ordered CdTe0.75S0.25 (space group Pmm2) by HSE06 => calculated bandgap energy 1.35 eV
ordered In0.25Al0.75N (space group Cm) by r²SCAN => calculated bandgap energy 2.78 eV
boron monosulfide (space group C2/m) by rev-vdW-DF2 => calculated bandgap energy 2.32 eV; vs expt.: BS (rhombohedral layered r-BS, R-3m): band gap = 3.1 eV (powder, 300 K, UV-visible absorption spectroscopy)
TiNa4TeSe3 (space group Pnma) by r²SCAN+rVV10 => calculated bandgap energy 1.98 eV
TiCs2Te3 (space group Cmcm) by HSE06 => calculated bandgap energy 1.16 eV
AlHg2Pd2 (space group I4/mmm) by r²SCAN => calculated bandgap energy 0.00 eV
LaSbN2 (space group Cc) by HSE06 => calculated bandgap energy 1.67 eV
Mg4PtF12 (space group P21212) by HSE06 => calculated bandgap energy 4.56 eV
MoO3 (space group C2) by HSE06 => calculated bandgap energy 3.48 eV; vs expt.: MoO3 (orthorhombic alpha-MoO3, Pnma): band gap = 3.2 eV
GaNi3Mo6N2 (space group C2) by r²SCAN => calculated bandgap energy 0.00 eV
ordered GaTe0.75S0.25 (space group R3m) by optB86b-vdW => calculated bandgap energy 0.19 eV
PdZn8Cd15Mg8O32 (space group C2/m) by r²SCANh => calculated bandgap energy 1.09 eV